First-principles data

When SmAlO3 (Pnma) is measured, the bulk modulus is 198 GPa (orthorhombic perovskite, Brillouin scattering) and the shear modulus is 123 GPa (perovskite, isotropic aggregate). Within HSE06 hybrid DFT, SmAlO3 (Pnma) is found to have a bulk modulus calculated with the HSE06 hybrid functional of 198 GPa, a shear modulus calculated with the HSE06 hybrid functional of 124 GPa and a HSE06 Young's modulus of 307 GPa.
As1 B4 P3 (P3m1, no. 156) was studied in HSE06 hybrid DFT, where its bulk modulus calculated with the HSE06 hybrid functional equals 167 GPa, its shear modulus calculated with the HSE06 hybrid functional equals 165 GPa and its HSE06 Young's modulus equals 372 GPa.
Measurements on NaF (Fm-3m) find a bulk modulus of 46.5 GPa (NaCl structure, 298 K, adiabatic), a shear modulus of 30.7 GPa and a Young's modulus of 76.99 GPa (NaCl structure, polycrystal, 298 K, Voigt-Reuss-Hill average of single-crystal constants, from single-crystal elastic constants). rock-salt sodium fluoride (Fm3̄m, no. 225) was studied in HSE06 hybrid DFT, where its bulk modulus calculated with the HSE06 hybrid functional equals 50 GPa, its shear modulus calculated with the HSE06 hybrid functional equals 33 GPa and its HSE06 Young's modulus equals 80 GPa.
Co1 O3 Rh1 (R3̄, no. 148) was studied in HSE06 hybrid DFT, where its bulk modulus calculated with the HSE06 hybrid functional equals 271 GPa, its shear modulus calculated with the HSE06 hybrid functional equals 153 GPa and its HSE06 Young's modulus equals 387 GPa.
Ga1 Li1 N4 Si2 (I4̄, no. 82) was studied in HSE06 hybrid DFT, where its bulk modulus calculated with the HSE06 hybrid functional equals 200 GPa, its shear modulus calculated with the HSE06 hybrid functional equals 129 GPa and its HSE06 Young's modulus equals 319 GPa.